ilmenite SnCdO3, biaxially strained by -1.5% in the (0001) plane
functional: DFT-PBEsol
unit cell dimension a: 5.411 Å
lattice parameter c: 15.25 Å
calculated density: 7.193 g/cc
mean NN distance: 2.082 Å
minimum first-shell coordination distance d_min of O: 2.048 Å
distance from oxygen to the furthest atom in its first coordination sphere: 2.217 Å
observed: unstrained SnCdO3 (R-3): a = 5.453, c = 14.96 Å; unstrained SnCdO3 (perovskite type, Pnma): density 7.615 g/cm³ (X-ray cell volume)

Mg (Fm-3m)
functional: revPBE
DOS within ~0.2 eV of EF: 0.471 states/eV per atom

AlMoTiC (P-3m1)
functional: PET-OMat-S (machine-learned potential)
lowest ω_opt(Γ) (< 0 if imaginary): 88.65 cm-1

B7P3Sb4 (R3m)
functional: PET-MAD-S 1.6+D3(BJ) (machine-learned potential)
G_VRH: 104.7 GPa
Hill-averaged Young's modulus: 248.9 GPa
elastic stiffness coefficient c11: 278.9 GPa
elastic stiffness coefficient c12: 66.59 GPa
elastic stiffness coefficient c13: 44.84 GPa
elastic stiffness coefficient c33: 329.5 GPa

Hf2NP (R-3m)
functional: RPBE
E_f: -1.25 eV atom⁻¹

Ga2AlP3 (I-4m2)
functional: SevenNet-l3i5 (machine-learned potential)
mean atomic volume: 20.8 Å³/atom

In4N3Cl3, sheet
functional: DFT-PBE
theoretical energy gap: 0.82 eV

WNbCN (P4/mmm)
functional: PET-MAD-S 1.6 (machine-learned potential)
elastic stiffness coefficient c11: 315.3 GPa
elastic stiffness coefficient c12: 318.0 GPa
elastic stiffness coefficient c13: 141.0 GPa
elastic stiffness coefficient c33: 645.8 GPa
elastic stiffness coefficient c44: 38.19 GPa

Ti4NbN5 (C2/m), +1% uniaxial strain along [100]
functional: DFT-PBE
unit cell dimension a: 10.16 Å
b: 3.015 Å
lattice parameter c: 7.440 Å
calculated density: 5.953 g/cc
mean NN distance: 2.116 Å
minimum first-shell coordination distance d_min of Nb: 2.181 Å

hexagonal NiTe
functional: DFT-PBE
mean atomic volume: 18.6 Å³/atom
observed: volume 18.15 Å³/atom (diffraction)

SnCuO2 (P4mm), biaxially strained by -0.5% in the (001) plane
functional: rev-vdW-DF2
unit cell dimension a: 3.808 Å
lattice parameter c: 4.406 Å
calculated density: 5.567 g/cc
mean NN distance: 2.019 Å
minimum first-shell coordination distance d_min of Cu: 1.940 Å
distance from copper to the furthest atom in its first coordination sphere: 1.940 Å

Zr2CaBaO6 (Imm2), applied [001]–[010] shear of +1.5%
functional: DFT-PBEsol
energy relative to the unstrained structure: 0.802 meV atom⁻¹
τ: 1.236 GPa

B2NP (R3m)
functional: DFT (LDA)
remark: doubtful: the gap is so narrow that the bands may be inverted
direction-averaged hole mass mh (harmonic mean): 0.304 m_e

rock-salt LaSb (Fm-3m)
functional: rSCAN
remark: doubtful
DOS within ~0.2 eV of EF: 0.081 states/eV per atom

ZnLu2S4 (Fd-3m)
functional: WC
theoretical energy gap: 0.58 eV
observed: ZnLu2S4 (olivine type, Pnma): band gap 3.7 eV

Ni4Mn (I4/mmm)
functional: DFT-PBE
E_f: 0.01 eV atom⁻¹